crystal; symmetry; case; theory; result; measured
PbLa2SeS3; Pnma, no. 62; -; DFT-PBEsol; volume 25.5 Å³ per atom; -
NaZn2GaO4; I-42m, no. 121; -; DFT-r2SCAN; formation energy -1.81 eV per atom; -
Pb3SnS4; R3m; -; DFT-r2SCAN; theoretical band gap 0.12 eV; -
Hf2HgB2Te; P3m1, no. 156; -; DFT (LDA); magnetic moment 0.00 μB per atom; -
MnP; P6_3/mmc, no. 194; -; DFT-r2SCAN; "largest atomic moment 3.02 μB; magnetisation 0.00 T; size of the spin polarisation at Fermi level 0.0 %; lead of parallel spins over the best other order -36.6 meV per magnetic atom"; MnP (Pnma): ordered moment = 1.3 μB (for Mn), saturation moment per atom = 0.65 μB (saturation moment per Mn atom)
AgMo6Se2S6; R-3, no. 148; -; DFT-r2SCAN; "root-mean-square Fermi velocity 2.06 10⁵ m/s; ratio of the highest to the lowest plasma frequency 1.20"; -
CsC2O2; C2/m, no. 12; -; r²SCAN+rVV10; volume 17.8 Å³ per atom; -
TaRhSi; Pnma, no. 62; -; DFT-r2SCAN; "density 11.92 g/cm³; energy above competing phases -150 meV/atom; cohesive energy 6.91 eV/atom; states at Fermi level 0.17 per eV per atom"; -
MgGa(CN2)N; P3m1, no. 156; -; DFT-HSE06; theoretical least direct gap 3.81 eV; -
Li2Mg2Se3; R-3m, no. 166; temperature: 300, bands: hse06, carriers: holes, doping: 19; phonons at Γ and the response to a field (r²SCAN+rVV10); "static permittivity, as AMSET was given it 13.3; polar phonon's effective energy 38 meV"; -
Ba4Ti3SnO12; Cm, no. 8; -; DFT-HSE06; theoretical band gap with spin-orbit coupling 3.87 eV; -
cubic perovskite BaMoO3; Pm-3m; -; DFT-PBEsol; magnetic moment 0.00 μB per atom; -
Rb2LiAlF6; Fm-3m, no. 225; -; BSE on r²SCAN; "linear dichroism of the Li K edge 0.000 Mb; depth of the Li K edge's first peak under the conduction band by the Bethe-Salpeter equation 1.9 eV"; -
NaMgPO4; I-4, no. 82; -; r²SCAN+rVV10; "lowest optical vibration at Γ 132 cm⁻¹; highest vibration at Γ, with the longitudinal shift 1135 cm⁻¹"; -
MgIn2Te4; I-4, no. 82; -; DD-RSH-CAM with spin-orbit coupling; theoretical excess of the least direct gap over the band gap by DD-RSH-CAM 0.00 eV; -
rocksalt ScS; Fm-3m, no. 225; -; DFT-PBEsol; "mean linear thermal expansion at 300 K in the full quasi-harmonic approximation by PBEsol 13.3 10⁻⁶/K; share of the other modes' expansion at 300 K that stiffening modes cancel, by PBEsol 0.0 %"; -
HgCdPb3; I4mm, no. 107; -; isotropic Eliashberg theory in PBEsol; superconducting temperature by isotropic Eliashberg theory 3.6 K; -
MgInS2Br; R-3m; -; optB86b-vdW; volume 22.8 Å³ per atom; -
Cd3SnSe5; C222, no. 21; -; r²SCAN+rVV10; "hole mass in the heaviest direction 1.09 mₑ; holes' distance to the next band at their edge 0.02 eV; electrons' least distance to the next band, among the states near their edge 0.90 eV; holes' least distance to the next band, among the states near their edge 0.00 eV; distance from the electrons' edge to the other spin's 0.00 eV; distance from the holes' edge to the other spin's 0.00 eV"; -
SrPtAl; P4/nmm, no. 129; -; linear response in r²SCAN; electron-phonon coupling λ in r2SCAN 0.44; -
KNaNb2O6; R3m, no. 160; -; r²SCAN, of the electrons alone, at long wavelengths; "refractive index 2.196; birefringence 0.094"; Na0.5K0.5NbO3 (alloy, Amm2): refractive index = 2.247 (film, at 670 nm, in the basal plane, 298 K, waveguide refractometry)
Lu2YS4; Cmmm, no. 65; wavelength: 633, thickness: 10; DFT-PBEsol; "yellowness b* -16; chroma C* 16; share of sunlight that a flat surface absorbs 61 %; transmittance of daylight through a film 10 nm thick 85 %; width of the hyperbolic range of photon energy 0.16 eV; contrast of the reflectance between polarisations at 633 nm 7 points"; -
Tl4V2O7; R-3m, no. 166; -; r²SCAN+rVV10, averaged at 300 K; mean hole mass 0.82 mₑ; -
InGa2S3; Cm, no. 8; -; the Wannier-Mott model (on r²SCAN's masses and permittivity); "radius of the exciton by the Wannier-Mott model 13.0 Å; binding energy of the exciton by the Wannier-Mott model 0.111 eV"; -
Zr3Ga; I-4, no. 82; species: O2; DFT-r2SCAN; "energy given off on taking up O2 12.22 eV per molecule; mass that the first step takes up as O2 0.9 %"; -
Ag2ZrBr6; R-3; -; r²SCAN+D4, averaged at 300 K; mean hole mass 3.00 mₑ; -
K2SnH2S3; P1, no. 1; -; r²SCAN+rVV10; volume 23.6 Å³ per atom; -
MgIn2Se4; R-3m, no. 166; -; DFT-HSE06; volume 28.9 Å³ per atom; -
ZrSiTe; P4/nmm, no. 129; -; rev-vdW-DF2; "density 6.31 g/cm³; energy above competing phases -48 meV/atom; states at Fermi level 0.15 per eV per atom"; density = 6.309 g/cm³ (tetragonal, X-ray density from lattice parameters)
GeSiAs2Se2; Pnna, no. 52; -; r²SCAN+rVV10; magnetic moment 0.00 μB per atom; -
PSI; Ama2, no. 40; -; HSE06+D3; theoretical band gap 2.17 eV; -
half-Heusler ScRhTe; -; -; DFT-r2SCAN; theoretical band gap 0.84 eV; -